DFT results

1. TiNb2Sr3O9 (space group P-3m1): MACE-MPA-0 (machine-learned potential) elastic constant C44 97.90 GPa
2. B1 CsF, at 2 GPa: LDA average volume per atom 23.6 A^3/atom; vs expt.: CsF (Fm-3m) at ambient pressure: volume = 27.11 Å³/atom (diffraction)
3. ReSSe (space group P-3m1), -2% biaxial strain in the (0001) plane: rev-vdW-DF2 near-Fermi-level density of states (DOS, window half-width ≈ 0.2 eV) 0.617 states/eV per atom
4. SnC3 (space group P-4m2), -1.6% uniaxial strain along [001]: PBE elastic strain energy 3.630 meV/atom, uniaxial stress (+ tensile, − compressive) -6.690 GPa
5. GeSnS2Se2, sheet, -1.2% biaxial strain in its plane: HSE06 electron affinity χ 5.24 eV
6. YLa (space group R3m), at 4 GPa: LDA near-Fermi-level density of states (DOS, window half-width ≈ 0.2 eV) 1.274 states/eV per atom, enthalpy relative to the P-6m2 phase -54.07 meV/atom
7. NiPdSi (space group P-62m): LDA average volume per atom 12.0 A^3/atom
8. NbSiC2 (space group P6_3mc): r2SCAN average volume per atom 12.3 A^3/atom
9. GaSb, 2D sheet: PBE+D3(BJ) (remark: doubtful) near-Fermi-level density of states (DOS, window half-width ≈ 0.2 eV) 0.214 states/eV per atom
10. Ta3WSe2Te6 (space group P3m1): rVV10 ρ 8.607 g/cm³, average nearest-neighbour interatomic distance 2.756 Å, a 3.634 Å, lattice parameter c 27.84 Å, average distance from the Ta site to its 6 nearest neighbors 2.793 Å
11. SiGe (space group P6_3mc), -3% biaxial strain in the (0001) plane: PBEsol elastic strain energy 25.72 meV/atom, mean in-plane stress σ_∥ (positive = tensile) -6.685 GPa
12. rock-salt CaSe (space group Fm-3m), +2.4% uniaxial strain along [111]: PET-MAD-S 1.6 (machine-learned potential) average volume per atom 26.5 A^3/atom
13. Ti2Cl3Br3 (space group Pm): LDA (remark: doubtful) near-Fermi-level density of states (DOS, window half-width ≈ 0.4 eV) 0.537 states/eV per atom
14. marcasite FeS2: PBE (remark: without LO-TO splitting) highest Γ-point phonon frequency 463 cm-1; vs expt.: highest zone-centre phonon = 455 cm⁻¹ (Raman scattering)
15. RbCl (space group Pm-3m), +2% biaxial strain in the (111) plane: PBE average volume per atom 32.7 A^3/atom; vs expt.: unstrained RbCl (Fm-3m): volume = 35.63 Å³/atom (diffraction)
16. YF3 (space group Pnma): PBE calculated smallest direct gap 7.651 eV
17. rock-salt PbSe (space group Fm-3m), -2% biaxial strain in the (001) plane: GFN1-xTB (tight binding) average volume per atom 25.0 A^3/atom; vs expt.: unstrained PbSe (Fm-3m): volume = 28.45 Å³/atom (120 K, diffraction)
18. SrMg2N2 (space group P4mm), -1.5% uniaxial strain along [100], other dimensions held: PBEsol directional harmonic mean hole mass ⟨1/m_h*⟩⁻¹ 1.137 m0, elastic strain energy 2.200 meV/atom, uniaxial stress (+ tensile, − compressive) -2.830 GPa
19. AlB6N4As3 (space group Cm), on the lattice of AlB6N4P3: AM05 near-Fermi-level density of states (DOS, window half-width ≈ 0.4 eV) 0.088 states/eV per atom
20. GeSn4C (space group Cm): PBEsol calculated electronic band gap 0.00 eV
21. Al5Ga3N8 (space group Cm), -0.5% biaxial strain in the (001) plane: PBEsol calculated smallest direct gap 3.247 eV
22. TaAlBa2O6 (space group Fm-3m): PBEsol Debye temperature Θ_D from the average sound velocity 525.6 K
23. TiC (space group P6_3/mmc): PBE ρ 4.086 g/cm³, average nearest-neighbour interatomic distance 2.089 Å, a 3.618 Å, lattice parameter c 4.292 Å, average distance from the Ti site to its 4 nearest neighbors 2.103 Å; vs expt.: a = 3.06 Å (hexagonal martensite, deformation-induced martensite); TiC (NaCl type, Fm-3m): density = 4.938 g/cm³ (theoretical (from lattice))
24. SnGeO2Te2 (space group Cmmm): SevenNet-0 (machine-learned potential) average volume per atom 21.4 A^3/atom
25. Zr3Hf2O10 (space group R-3m), +2% biaxial strain in the (0001) plane: RPBE directional harmonic mean hole mass ⟨1/m_h*⟩⁻¹ 0.718 m0
26. BC2N (space group P222_1), -2.4% biaxial strain in the (010) plane: PBEsol average volume per atom 5.6 A^3/atom
27. Ni4SiGe3 (space group Pm), -1% uniaxial strain along [010]: PBEsol (remark: doubtful) elastic strain energy 0.278 meV/atom
28. TiSiC2 (space group P6_3mc): PET-OMat-S (machine-learned potential) average volume per atom 11.9 A^3/atom
29. CaBaF2Cl2 (space group R-3m): PBE (remark: doubtful) directional harmonic mean hole mass ⟨1/m_h*⟩⁻¹ 4.375 m0
30. Hf3WO8 (space group P-4m2): PET-OMat-S (machine-learned potential) elastic constant C44 54.49 GPa, isotropic Poisson ratio (VRH) 0.280, longitudinal wave velocity of the polycrystalline aggregate 5.443 km s⁻¹, speed of sound (shear waves, polycrystal) 3.007 km s⁻¹, Debye temperature Θ_D from the average sound velocity 448.5 K
31. Co4GeSi3 (space group R3), at 8 GPa: LDA lowest Γ-point phonon frequency excluding acoustic modes (imaginary reported as negative) 194.5 cm-1
32. GaP, 2D sheet, on the lattice of GaAs: PBE average nearest-neighbour interatomic distance 2.368 Å, height difference Δz between the highest and lowest atoms 0.000 Å, average distance from the P site to its 3 nearest neighbors 2.368 Å